DFT results

At the r2SCAN level, Ga3HgTi4 (space group I4/mmm, no. 139) shows a calculated band gap of 0.00 eV. According to PBEsol, chalcopyrite CuInSe2 (space group I-42d, no. 122) ([110] axis strained uniaxially by -1.6%) has a volume of 23.9 Å³/atom. As measured, unstrained CuInSe2 (I-42d) has a volume of 24.26 Å³/atom (diffraction). At the PBEsol level, ClLuO4Sb2 (space group P4/mmm, no. 123) shows a static permittivity of 34.6. At the r2SCAN level, Ba2TiPbO6 (space group Fm-3m) shows a mean electron mass of 0.37 m_e. At the HLE17 level, In2AlGaS4 (space group Cm) (-0.5% biaxial strain in the (010) plane) shows a calculated band gap of 1.67 eV. According to LDA, BrHILa (space group R3m, no. 160) (at p = 2 GPa) has a calculated band gap of 2.98 eV. According to SOGGA, NbSnTa (space group I4mm, no. 107) has a density of states within about 0.2 eV of the Fermi level of 0.480 states/eV per atom and a mean Fermi velocity of 4.658 10⁵ m/s. According to LAK, AgCu (space group Pm-3m, no. 221) has an energy of formation of 0.15 eV/atom.